Within r2SCAN+U, orthorhombic AgMnF₃ in Cmcm is found to have a magnetic moment per atom of 0.00 μB/atom.
Within DFT-PBE, Tm3ScO6 in R-3 (remark: 4f levels left out) is found to have a calculated smallest direct band-gap energy E_g,dir of 4.45 eV.
monoclinic K₂LaBiTe₄ in P2/m was studied in HSE06+D3, where its calculated smallest direct band-gap energy E_g,dir equals 2.32 eV, its calculated density equals 5.47 g/cm^3 and its formation energy with respect to competing phases equals 10 meV atom⁻¹.
tetragonal Ca₂TiF₆ in I4/mmm was studied in DFT (r2SCAN), where its magnetic moment per atom equals 0.22 μB/atom.
Within hybrid DFT (HSE06), monoclinic CoMnO₂ in P2₁/c is found to have a magnetic moment per atom of 0.00 μB/atom.
Li2O in P4/n was studied in DFT (r2SCAN), where its calculated electronic band gap equals 5.38 eV. As measured, Li2O (Fm-3m) has an optical gap of 6.6 eV (optical absorption).
Within r2SCAN+U, beta-MnO2 in P42/mnm is found to have an incompressibility of 249 GPa. Experiment gives it a bulk modulus of 260 GPa (pyrolusite, isothermal).
rhombohedral K₂Mn₃F₁₂ in R3̄m was studied in r2SCAN+U, where its calculated smallest direct band-gap energy E_g,dir equals 1.70 eV.
Ca3SiO5 in P4/mmm (no spin) was studied in DFT (r2SCAN), where its incompressibility equals 155 GPa.
Within r2SCAN+U, double perovskite Sr₂NiIrO₆ in P2₁/c is found to have a site magnetic moment (max.) of 1.70 μ_B, a volume magnetization μ_0M of 0.00 T and a ferromagnetic stabilization energy relative to the lowest competing magnetic order of -15 meV per magnetic atom.
Within DFT-PBE, Sr2PdO3 in Immm is found to have a ΔH_f of -2.05 eV/atom.
Mg2Os4IrSi3 in R3m was studied in DFT (r2SCAN), where its G-modulus equals 121 GPa and its Young modulus equals 312 GPa.
tetragonal SrCaCd in P4₂/mcm was studied in DFT (r2SCAN), where its cell volume per atom equals 37.7 Å3/atom.
Within hybrid DFT (HSE06), cubic KAg₄AsO₄ in F4̄3m is found to have a calculated electronic band gap of 2.43 eV.
Within DFT (r2SCAN), La2MgZrO6 in Fm-3m is found to have a ΔH_f of -3.44 eV/atom.
Within r2SCAN+U, triclinic Mn₂Fe₃Ti₃O₁₂ in P1 is found to have a ΔH_f of -2.47 eV/atom.